First-principles data

compound  space group  case  measured  functional  remark  result
V3S4 (trivanadium tetrasulfide)  #176  -  -  LDA  doubtful: it includes the strain energy of another functional's geometry  energy of formation -1.23 eV/atom
(001)-oriented In1 O4 Ru1 surface  #13  thickness t = 10.4 Å  -  r2SCAN  not the ground state  electron affinity 5.44 eV
Si3 Sn2  #8  arsenic on the tin site (As_Sn) (site 1 of 4), on 1 of 12 sublattice sites  -  r²SCAN+SOC  -  density of states within about 0.4 eV of the Fermi level 0.182 states/eV per atom
Pt2 S1 Se3  #164  -  -  PET-OMat-S (machine-learned potential)  doubtful: it includes the strain energy of another functional's geometry  energy of formation -0.38 eV/atom
Al3 Ga5 P8  #8  germanium on the phosphorus site (Ge_P) (site 4 of 8), on 1 of 16 sublattice sites  -  MGGAC  doubtful: the moment doesn't fit the electron count, so bands are partly filled on this k-mesh  net spin moment of the cell 0.795 μB; largest spin moment on one atom 0.191 μB
(101)-oriented scheelite gadolinium orthoniobate surface  -  thickness t = 14.2 Å  -  HISS  -  ionization energy 6.93 eV
Bi1 Sb5 Se9  #157  -  -  HSE06+D3  -  volume 28.1 Å³/atom
Hf4 Ni3 P8  #115  -  -  r2SCAN  -  density of states within about 0.4 eV of the Fermi level 0.387 states/eV per atom
(100)-oriented Ge2 Mg1 Pd1 Sr1 surface  #119  thickness t = 4.3 Å  -  r2SCAN  -  mean distance to the nearest neighbour 2.673 Å; distance between the film's outermost nuclei 3.652 Å; shortest distance between two atoms 2.483 Å
S7 Ta1 Te1 W3  #156  chlorine on the sulfur site (Cl_S) (site 3 of 7), on 1 of 28 sublattice sites  -  rev-vdW-DF2  -  density of states within about 0.4 eV of the Fermi level 0.301 states/eV per atom
(101)-oriented Ag4 Cu1 surface  #123  thickness t = 8.4 Å  -  vdW-DF3-opt1  -  density of states within about 0.2 eV of the Fermi level 0.328 states/eV per atom
Au1 Zn2 Zr1  #216  cadmium on the zinc site (Cd_Zn) (next to 4 Au and 4 Zn), on 1 of 16 sublattice sites  -  HSE06  -  density of states within about 0.4 eV of the Fermi level 0.290 states/eV per atom
(0001)-oriented As2 Hg1 K2 Na2 surface  #166  thickness t = 9.4 Å  -  HSE06  -  electron affinity 1.16 eV
Ga4TeSe3  Pmn21  neutral Se vacancy (site 1 of 3), 32-atom cell  -  HSE06+D3(BJ)  -  calculated widest gap near the Fermi level 0.755 eV; calculated gap between filled and empty levels 0.755 eV
Np2 Rh9 Ta1  #164  -  -  SOGGA  doubtful: the cell isn't fully relaxed  net moment 0.00 μB/atom
Cs3Rb2AuBi2  R-3m  (10-10) surface, 5.5 Å film  -  r2SCAN  -  ionization energy 1.72 eV
CsMnBr3 (caesium manganese bromide)  #194  -  volume 32.76 Å³/atom (diffraction)  r2SCAN  not the ground state  volume 33.4 Å³/atom
Ag1 Bi2 Pt1  #164  -  -  PBEsol  without LO-TO splitting  top optical phonon 164 cm-1
As2 Ta9 Te16  #1  closely spaced impurity pair  -  HISS  -  density of states within about 0.4 eV of the Fermi level 0.296 states/eV per atom
Ag2 Co4 Nb1 Ti1  #115  tungsten on the niobium site (W_Nb), on 1 of 4 sublattice sites  -  r2SCAN  doubtful  density of states within about 0.4 eV of the Fermi level 0.690 states/eV per atom; spin polarisation near the Fermi level -15.99 %; net spin moment of the cell 4.167 μB; largest spin moment on one atom 1.415 μB
Ge1 O10 Si4  #8  nitrogen on the oxygen site (N_O) (site 3 of 7), on 1 of 20 sublattice sites  -  PBEsol  -  net spin moment of the cell 1 μB; largest spin moment on one atom 0.569 μB
Al2 In1 N4 Sc1  #156  oxygen on the nitrogen site (O_N) (site 1 of 8), on 1 of 32 sublattice sites  -  mBEEF  doubtful: it includes the strain energy of another functional's geometry  substitution energy -2.13 eV
(100)-oriented Al1 Fe2 Zn1 surface  #119  thickness t = 3.6 Å  -  HSE06  doubtful: it includes the strain energy of another functional's geometry  surface energy 1.69 J/m2
(110)-oriented Ag1 Se4 Te1 surface  #13  thickness t = 7.9 Å  -  HSE06  -  work function 5.24 eV
In2 P1 Sb1  #2  tellurium on the phosphorus site (Te_P) (6-fold site), on 1 of 9 sublattice sites  -  r2SCAN  -  density of states within about 0.4 eV of the Fermi level 0.287 states/eV per atom
cinnabar-phase cadmium(II) telluride  -  molybdenum on the cadmium site (Mo_Cd), on 1 of 12 sublattice sites  -  MS0  -  net spin moment of the cell 2.001 μB; largest spin moment on one atom 1.714 μB
(110)-oriented P1 V3 surface  #82  thickness t = 13.1 Å  -  r2SCAN  -  mean distance to the nearest neighbour 2.370 Å; distance between the film's outermost nuclei 11.49 Å; shortest distance between two atoms 2.333 Å
Hf2 In5  -  (100)-oriented slab, t ≈ 10 Å, outermost In atoms replaced with Tl  -  r2SCAN  -  work function 3.81 eV
Nb3 Si2  #127  strontium on the niobium site (Sr_Nb) (6-fold site), on 1 of 18 sublattice sites  -  PBEsol  -  density of states within about 0.4 eV of the Fermi level 0.538 states/eV per atom
Co6 Ir1 Pt1  #187  neutral nitrogen in an interstitial position (N_i), periodic cell with 24 atoms  -  HSE06  doubtful: the cells may be in different spin or electronic states, so their differences needn't come from the stated change  net spin moment of the cell 40.55 μB
(11-20)-oriented Ba1 Cl1 N1 Sr1 surface  #160  thickness t = 11.8 Å  -  PBEsol  -  electron affinity 1.35 eV
Co2Ge (dicobalt germanide)  #62  -  -  PBEsol  -  volume 11.1 Å³/atom